Simulation summary

1. Ag$_{2}$Cu$_{3}$ (space group P4/nmm), (100) slab, 11.5 Å slab: DFT-PBEsol theoretical band gap 0.00 eV
2. Ta2Ru3 (space group I4/mmm): DFT-r2SCAN theoretical band gap 0.00 eV
3. Ca5S4Se (space group C2/m), (010) surface, 8.0 Å film: DFT-HSE06 theoretical band gap 3.21 eV
4. Fe$_{2}$Pb$_{3}$Rh$_{8}$SnZn$_{2}$ (space group I4/mmm): DFT-HSE06 theoretical band gap 0.00 eV
5. MnRuIrGe (space group F-43m): PBEsol+DMFT theoretical band gap 0.00 eV
6. B$_{2}$PSb (space group R3m): sX-LDA theoretical band gap 0.55 eV
7. TiN (space group P-62m): HSE12 theoretical band gap 0.00 eV; vs measured: TiN (rock-salt (B1), Fm-3m): band gap = 0 eV (a metal, no gap)
8. Ac$_{2}$Cu$_{2}$O$_{5}$ (space group C2/m): HISS theoretical band gap 0.00 eV
9. GePdPt (space group P4/nmm): DFT-HSE06 theoretical band gap 0.00 eV
10. AgSnTe$_{3}$Y (space group P2$_{1}$/m), (110) slab, 7.6 Å slab: DFT-HSE06 theoretical band gap 1.56 eV
11. InTe (indium(II) telluride) (space group R-3m), nanosheet, 3 ML: vdW-DF2 (remark: doubtful: the gap is so narrow that the bands may be crossed or inverted) theoretical band gap 0.12 eV; vs measured: InTe (P63/mmc): band gap = 1.8 eV (film, 2 layers, scanning tunnelling spectroscopy)
12. MoRh$_{2}$ (space group Pnma), (001) slab, 16.4 Å slab: HISS theoretical band gap 0.00 eV; vs measured: bulk MoRh2 (ε, hexagonal, P63/mmc): band gap = 0 eV (a metal, no gap)